tetradymite (Bi2Te2S) by HSE → calculated Eg 0.74 eV [observed: band gap 0.22 eV (polycrystal, from the Seebeck coefficient against temperature)]
MgGa2SiN4 (I-42m) by r2SCAN0 → calculated Eg 5.24 eV
AgSrO2 (C2/m), uniaxially strained by -1.2% along [001] by HSE → calculated Eg 1.54 eV
Cd4Hg2Se2TeS3 (C2), at 6 GPa by HSE → calculated Eg 1.28 eV
AuMo4C2As (P-6m2), with the lattice vectors of Ta4AuC2As by SCAN → calculated Eg 0.00 eV
AgCu3Ba2O4 (C2/m), uniaxially strained by +2% along [010] by HSE → calculated Eg 2.76 eV
Zn2Pb2Se3Te (Cm) by HSEsol → calculated Eg 1.22 eV
YSmO2Br2 (Imma), under biaxial strain of -1% in the (001) plane by rVV10 (remark: doubtful: the gap is so narrow that the bands may be crossed or inverted) → calculated Eg 0.03 eV
SrCdSi (I-4m2) by r²SCAN → calculated Eg 0.00 eV
Mg6SO3Se2 (P1), under biaxial strain of +3% in the (100) plane by r²SCAN → calculated Eg 2.08 eV
TaBiBa2O6 (C2/m), (100) biaxial strain, ε∥ = +3%, ε⊥ = 0 by DFT-LDA → calculated Eg 2.37 eV [observed: TaBiBa2O6 (R-3): band gap 3.2 eV (film, 40 nm, optical absorption)]
FrRbAg2Te2 (P-3m1), on the lattice of FrKAg2Te2 by GGA-PBEsol → calculated Eg 0.46 eV